crystal & symmetry & case & theory & remark & formation enthalpy [eV atom⁻¹] & expt. \\
\hline
indium gallium aluminum antimonide InGa$_2$AlSb$_4$ & Pmm2, #25 & - & PET-OMat-S (machine-learned potential) & - & -0.12 & - \\
intermetallic Au$_2$AgSn & Amm2, #38 & - & optB86b-vdW & doubtful: it includes the strain energy of another functional's geometry & -0.07 & - \\
indium niobium oxide InNbO$_4$ & Cmmm, #65 & - & PBEsol & - & -2.30 & - \\
gallium aluminum nitride GaAlN$_2$ & P3m1, #156 & - & PET-MAD-S 1.6 (machine-learned potential) & - & -1.16 & - \\
InTe & R3m & - & PBE+D3(BJ) & - & -0.27 & InTe (I4/mcm): formation enthalpy -71.2 kJ/mol (298.15 K, direct synthesis in a calorimetric bomb) \\
Fe2PtPd & I4/mmm & - & PBE & - & -0.15 & - \\
Ba2CrFeO5 & Cc & - & PBE+U & - & -2.42 & - \\
TiNbS$_3$Se & P3m1, #156 & - & PBE+D3(BJ) & - & -1.19 & - \\
In6GaPAs6 & R3m & - & revTPSS & doubtful: it includes the strain energy of another functional's geometry & -0.17 & - \\
zirconium chloride ZrCl$_4$ & C2/c, #15 & - & PBE+D3(BJ) & - & -1.94 & ZrCl4 (P2/c): formation enthalpy -2.032 eV/atom (single crystal, 298 K) \\
platinum palladium nickel silicide Pt$_4$Pd$_3$NiSi$_8$ & Pm, #6 & - & PBEsol & - & -0.68 & - \\
hafnium tin oxide HfSnO$_4$ & P2$_1$/c, #14 & - & PBEsol & doubtful: it includes the strain energy of another functional's geometry & -2.67 & - \\
indium gallium sulfide InGaS$_2$ & P4/mmm, #123 & - & SevenNet-l3i5 (machine-learned potential) & - & -0.41 & - \\
Eu3Ni4In4 & I-43m & - & MACE-MPA-0 (machine-learned potential) & - & -0.35 & - \\
D022 ZrAl$_3$ & - & - & PBEsol & doubtful: it includes the strain energy of another functional's geometry & -0.48 & ZrAl3 (D023 tetragonal (tI16), I4/mmm): formation enthalpy -206.4 kJ/mol, or -0.5348 eV/atom (298 K, solution calorimetry in liquid Al) \\
Sb$_2$TaNbS$_8$ & - & 2D sheet & PBE & doubtful: it includes the strain energy of another functional's geometry & -0.62 & - \\